Calculated properties

Calculations on YSi2NbO8 (I-4) with PBEsol yield a calculated maximum gap around the Fermi energy of 2.626 eV and a calculated HOMO-LUMO gap of 2.626 eV.
With PBEsol, we obtain for Mn on the Cr site in full-Heusler CrCo2Al (1 in 8) a ΔE_sub of -0.49 eV.
With HSE06@PBE, we obtain for a free-standing 2D crystal of 3R-tungsten disulphide (1 layer) a valence band maximum below the vacuum level of 5.90 eV. As measured, WS2 (R3m) has an ionisation energy of 5.74 eV (film, 1 layer).
Calculations on MnCoB2(100) (Pmn2_1) (6.0 Å film) with PBEsol yield an average nearest-neighbor distance ⟨dNN⟩ of 1.920 angstrom, a film thickness t from the outermost nuclear positions of 4.601 angstrom and a minimum distance between any two atoms of 1.772 angstrom.
With HSEsol, we obtain for N on the O site (site 4 of 8) in ordered Mg0.25Zn0.75O (Pm) (6.25% N) (remark: doubtful) a calculated maximum gap around the Fermi energy of 1.302 eV, a net spin magnetisation per cell of 1 Bohr magnetons and a largest single-site spin moment (m_max) of 0.453 Bohr magnetons. In experiments on Mg0.25Zn0.75O (alloy, wurtzite, P63mc), the band gap is 3.8 eV (film, 300 K, optical absorption).
Calculations on Pd on the Li site in anhydrous lithium hydroxide (P4/nmm) (under -1% of biaxial strain in the (001) plane, 1 in 8) with SCAN yield a net spin magnetisation per cell of 1 Bohr magnetons and a largest single-site spin moment (m_max) of 0.745 Bohr magnetons.
With WC, we obtain for Ir3Ge7-type trimolybdenum heptaantimonide (remark: doubtful) a D(E) averaged from about 0.4 eV below to about 0.4 eV above EF of 0.719 states/eV per atom.
Calculations on the (110) surface of InGaAlP3 (C2221) (10.6 Å film) with PBEsol yield an average nearest-neighbor distance ⟨dNN⟩ of 2.369 angstrom, a film thickness t from the outermost nuclear positions of 9.942 angstrom and a minimum distance between any two atoms of 2.291 angstrom.
Calculations on ordered CdS0.5Se0.5 (P3m1) with PBEsol yield a calculated energy gap of 0.67 eV.
Calculations on TiPdSi2(010) (Pmc2_1) (9.6 Å film) with PBE yield a calculated energy gap of 0.00 eV.
With MACE-MPA-0 (machine-learned potential), we obtain for InAlCO (P3m1) a formation enthalpy of -0.64 eV/atom.
Calculations on a neutral Cr monovacancy in cadmium selenochromite spinel (28-atom cell) with LDA yield a calculated HOMO-LUMO gap of 0.000 eV.
Calculations on Cl on the C site (next to 6 Ti) in Ti3NbAl2C2 (P3m1) (1 in 8) with PBE yield a ΔE_sub of 1.62 eV.
Calculations on Ta2NbC3(10-10) (P-3m1) (8.2 Å film) with optB88-vdW (remark: doubtful: it includes the strain energy of another functional's geometry) yield an E_surf of 3.53 J m⁻².
Calculations on ordered In0.4Ga0.6As (C2) with PBEsol yield an average volume per atom of 24.9 Å3/atom.
Calculations on Mo6C5 (C2/m) with PBEsol yield a formation enthalpy of -0.04 eV/atom.
Calculations on PtNiAl3(11-20) (P3m1) (4.1 Å film) with PBE yield an E_vac − EF of 4.71 eV.
With PBEsol, we obtain for B on the C site (site 3 of 3) in Hf3W3C5 (Cm) (6.67% B) a lattice constant a of 5.453 angstrom, a b of 9.400 angstrom, a c of 5.486 angstrom, an average distance from the dopant site to its 6 nearest neighbors of 2.237 angstrom and a volume change per atom of 0.631 %.
With PBE, we obtain for In on the Cd site in rock-salt cadmium(II) sulfide (1 in 16) (remark: doubtful: it includes the strain energy of another functional's geometry) a ΔE_sub of -0.18 eV.
Calculations on S on the P site in ordered AlP0.5As0.5 (R3m) (1 in 7) with PBEsol yield a lattice constant a of 3.933 angstrom, a c of 19.28 angstrom, an average distance from the dopant site to its 4 nearest neighbors of 2.448 angstrom and a volume change per atom of -0.593 %.
With LDA, we obtain for a neutral W monovacancy in tungstic oxide (Pm-3m) (32-atom cell) a net spin magnetisation per cell of 6 Bohr magnetons and a largest single-site spin moment (m_max) of 0.781 Bohr magnetons.
With rSCAN, we obtain for the (001) surface of TiO2 (Pnma) (18.1 Å film) an electron affinity (EA) of 3.95 eV. Experiment gives TiO2 (phase not stated) an electron affinity of 4.1 eV.
Calculations on ordered MoAs0.5P0.5(100) (Pmn2_1) (8.3 Å film) with PBE yield an E_vac − EF of 4.38 eV.
Calculations on SnGe3O8 (Pmmm) with rigid-ion Morse (force field) yield an average volume per atom of 10.0 Å3/atom.